Computed values

## Ti3Mo3Si4 in Amm2
PET-MAD-S 1.6 (machine-learned potential) results
remark: without LO-TO splitting
highest phonon wavenumber at q = 0 (without LO–TO splitting): 492 cm⁻¹

## KSbS2 in R-3m
LDA results
calculated min. direct gap: 1.300 eV
experiment: KSbS2 (C2/c): band gap 1.67 eV (polycrystal, 300 K, database entry flagged as not calculated)

## cubic perovskite caesium magnesium fluoride
r2SCAN results
calculated band gap: 7.99 eV

## barium metatitanate in C2221, +0.5% uniaxial strain along [001]
PBE results
effective mass of electrons: 0.85 m_e
experiment: unstrained BaTiO3 (P4mm): electron mass 6.5 m_e

## tetragonal lithium indate, -1.5% biaxial strain in the (001) plane
MACE-MPA-0+D3(BJ) (machine-learned potential) results
cell volume per atom: 10.8 Å³ per atom

## Rb2CrTlF6 in Fm-3m
PBEsol results
cell volume per atom: 18.1 Å³ per atom

## potassium aluminium tetrafluoride in I-4m2, on the lattice of KGaF4
SCAN results
effective mass of electrons: 0.58 m_e

## LiAg2 in P-3m1
PET-OMat-S (machine-learned potential) results
min. optical phonon freq. at Γ (imag. as negative): 52.58 cm⁻¹

## CoAgSn2 in Pmn21
PBEsol results
mean density of states in a window of roughly ±0.2 eV centred on E_F: 0.584 states/eV per atom

## NiPdRh4S8 in F-43m, at 1.5 GPa
MACE-MPA-0 (machine-learned potential) results
cell volume per atom: 16.8 Å³ per atom

## Mo2S3Te in Imm2, +0.75% biaxial strain in the (010) plane
PBE+D3(BJ) results
longest Te bond length in the first coordination shell: 2.699 angstrom
relative change in the (010) interplanar spacing: -0.331 %

## Pb2Ni2OF6 in Fd-3m
PBE+U results
E_f: -2.24 eV/atom

## aluminium trichloride, atomically thin sheet, +1% biaxial strain in its plane
PBE results
remark: doubtful
effective mass of electrons: 0.65 m_e

## yttrium dialuminide in Fd-3m, +1.5% biaxial strain in the (001) plane, other dimensions held
PBEsol results
mean distance to the closest neighbouring atom: 2.936 angstrom
distance from aluminum to the closest atom in its first coordination shell: 2.781 angstrom
longest Al bond length in the first coordination shell: 2.802 angstrom

## InGaAlP3 in Cm
PBE+D3 results
cell volume per atom: 22.6 Å³ per atom

## BaPd2P2 in P4/mmm
MACE-MPA-0 (machine-learned potential) results
cell volume per atom: 21.2 Å³ per atom